Calculated properties

[PBE] CuAu-I ordered GaInAs2 (space group P-4m2): volume = 26.6 Å3/atom
[PBE] Cr5B3 (space group I4/mcm), -1.2% uniaxial strain along [001]: avg. transverse strain ε_T = 0.298 %
[PBEsol] AlCuTi (space group I4mm): electronic DOS in a window of about ±0.2 eV centered on the Fermi energy = 0.710 states/eV per atom, mean carrier speed at the Fermi energy = 3.024 10⁵ m/s, shear modulus (VRH average) = 67.92 GPa, Hill-averaged Young's modulus = 174.1 GPa, elastic modulus C11 = 182.1 GPa, elastic modulus C12 = 103.9 GPa
[LDA] MoRuSe2Te2 (space group P2/m), at 2 GPa: volume = 20.9 Å3/atom
[PET-MAD-S 1.6 (machine-learned potential)] HfTiN2 (space group C2/m): volume = 10.7 Å3/atom
[PBE] Li2SiO3 (space group Cmc2_1), -1.6% biaxial strain in the (100) plane: effective mass of electrons = 0.57 mₑ
[PET-MAD-S 1.6+D3(BJ) (machine-learned potential)] wurtzite InAs (space group P6_3mc): volume = 28.0 Å3/atom; vs experiment: InAs (F-43m): volume 27.79 Å³/atom (diffraction)
[HSE06@PBE] 3C-SiC (space group F-43m), -1% biaxial strain in the (001) plane: computed E_g (direct) = 5.761 eV; vs experiment: unstrained SiC (3C, F-43m): smallest direct gap 6.0 eV (298 K)
[SevenNet-0 (machine-learned potential)] chalcopyrite MgSiAs2: bulk modulus K = 59 GPa
[PBE] FeMn3PtNi3 (space group P-4m2): computed band gap E_g = 0.00 eV
[r2SCAN+SOC] MgSiSe3, sheet (remark: doubtful): work function Φ = 6.54 eV
[WC] FeB (space group Pnma): electronic DOS in a window of about ±0.2 eV centered on the Fermi energy = 0.778 states/eV per atom, spin polarisation near the Fermi level = -77.31 %, maximum local spin moment = 1.174 μ_B; vs experiment: ordered moment 1.1 μB (for Fe, 4 K, magnetisation)
[PBE] NiTi3Si4 (space group Pm), +1.5% uniaxial strain along [001]: lattice constant a = 4.955 Å, unit-cell parameter b = 3.790 Å, lattice constant c = 6.201 Å, density = 4.570 g/cc, mean nearest-neighbour distance = 2.433 Å, d_min(Ti–first shell) = 2.491 Å
[GLLB-SC] SiMoN2Br4 (space group Amm2): hole effective mass (harmonic mean over directions) = 1.159 mₑ
[r2SCAN+D3(BJ)] AuCsSe (space group Cmcm), +1.2% uniaxial strain along [100]: volume = 35.9 Å3/atom; vs experiment: unstrained AuCsSe (Cmcm): volume 35.34 Å³/atom (diffraction)
[PET-MAD-S 1.6 (machine-learned potential)] Ge5Si9 (space group R3m), +0.5% biaxial strain in the (10-10) plane: volume = 21.2 Å3/atom